Computed values

Within r2SCAN+rVV10, an upper bound, KH3TeO4 (Pna21) is found to have a stabilisation energy of the polar phase relative to the non-polar reference of 11.5 meV per atom and a polarisation reversal barrier of 14.8 meV per atom.
ZrAl3-type Pd3In (I4/mmm, #139) was studied in r2SCAN meta-GGA, where its r2SCAN resistivity of a square wire of width 8 nm at 300 K equals 42.8 uOhm cm.
ThFe2Si2 (I4/mmm, #139) was studied in r2SCAN meta-GGA, where its maximum magnetic moment on an individual atom equals 2.31 μ_B, its saturation magnetization equals 0.00 T, its absolute DOS spin polarization at EF equals 0.0 % and its FM stabilisation energy against the most favourable competing order equals -43.4 meV per magnetic atom.
K8Li6Be6SiF30 (Pm-3, #200) was studied in r2SCAN+rVV10, where its enthalpy of formation equals -3.35 eV per atom.
Within Boltzmann equation in PBEsol, rhombohedral perovskite LaAlO3 (temperature: 300, grain: 20) is found to have an average lattice thermal conductivity at 300 K from the Boltzmann transport equation (PBEsol) of 8.01 W/m-K, a lattice thermal conductivity along the least conductive direction at 300 K (BTE, PBEsol) of 7.36 W/m-K, a lattice thermal conductivity anisotropy κ_max/κ_min at 300 K (PBEsol, BTE) of 1.27, an average fractional linewidth Γ/ω at T = 300 K from the phonon BTE with PBEsol force constants of 2.3 %, an interband tunnelling share of κ_lat at 300 K (Boltzmann equation, PBEsol functional) of 9 % and a mean phonon thermal conductivity κph at 300 K and 20 nm grain size from the Boltzmann transport equation with PBEsol force constants of 5.77 W/m-K. Experimentally, LaAlO3 (R-3c) has a thermal conductivity of 0.32 W/(cm K), or 32 W/(m K) (single crystal, substrate at superconducting YBCO bolometer operating temperature).
LiBeSnF5 (C2/m, #12) was studied in r2SCAN+rVV10, calibrated, where its δIS(¹¹⁹Sn) equals 1.82 mm/s.
Within r2SCAN+rVV10, Y6Ru2N3 (P4/mmm, #123) is found to have a net spin moment of 0.00 μ_B/atom.
LiHf2N3 (Immm, #71) was studied in r2SCAN meta-GGA, where its G-modulus equals 139.6 GPa and its elastic modulus (E) equals 340 GPa.
Cs6K2O (I4/mmm, #139) was studied in HSE06 hybrid DFT, where its calculated E_gap equals 0.00 eV.
Within r2SCAN meta-GGA, AgI2O5F (Pc) is found to have an enthalpy of formation of -0.45 eV per atom.
LiMgPtGe (F-43m, #216) was studied in r2SCAN, from the optical spectrum, where its free-carrier plasma energy equals 6.44 eV.
Within r2SCAN+rVV10, Ca5P8 (C2/m, #12) is found to have a V/N of 22.3 A^3/atom.
Within G0W0@r2SCAN, K3B6O10Cl (R3m, #160) (start: r²SCAN) is found to have a lowest direct r2SCAN+G0W0 bandgap of 9.01 eV and a difference between the direct and fundamental band gaps (G0W0 from r2SCAN) of 0.06 eV.
Within DFT (PBEsol), HgV2O6 (C2/m, #12) is found to have a V/N of 14.1 A^3/atom. Experimentally, HgV2O6 (Pbca) has a volume of 11.69 Å³/atom (293 K, diffraction).
KNaB10C2 (I4mm, #107) was studied in r2SCAN meta-GGA, where its calculated Eg (direct) equals 1.34 eV.
Hf2BCl2 (P-3m1, #164) was studied in r2SCAN+rVV10, where its enthalpy of formation equals -1.62 eV per atom.
Within r2SCAN meta-GGA, HgTe2O5 (Pbcn) is found to have a mass per unit volume of 6.36 g/cc, an E_hull (compound itself excluded from the hull) of 50 meV per atom and an energy of cohesion of 3.27 eV per atom.
rutile CoF2 was studied in r2SCAN+U, where its enthalpy of formation equals -2.36 eV per atom. Experiment gives CoF2 (P42/mnm) a formation enthalpy of -692 kJ/mol (single crystal, 298 K).
Ba3Pb2Cl10 (Pnma) was studied in r2SCAN+rVV10, where its V/N equals 27.7 A^3/atom.
Sb2O2(CO3) (Cc, #9) was studied in HSE06 hybrid DFT, where its calculated Eg (direct) equals 4.75 eV.
Li2GeI4 (P-3m1, #164) was studied in HSE06 hybrid DFT, where its calculated Eg (direct) equals 2.96 eV and its calculated SOC-corrected band gap equals 2.51 eV.
PtAg (P6_3/mmc, #194) was studied in DFT (PBEsol), where its ρ(300 K) equals 4.2 uOhm cm.
spinel MgSc2Se4 (Fd-3m, #227) was studied in r2SCAN meta-GGA, where its mass per unit volume equals 4.09 g/cc, its E_hull (compound itself excluded from the hull) equals -6 meV per atom and its energy of cohesion equals 4.67 eV per atom.
TlPd2S3 (Pmm2, #25) was studied in r2SCAN meta-GGA, where its V/N equals 22.0 A^3/atom.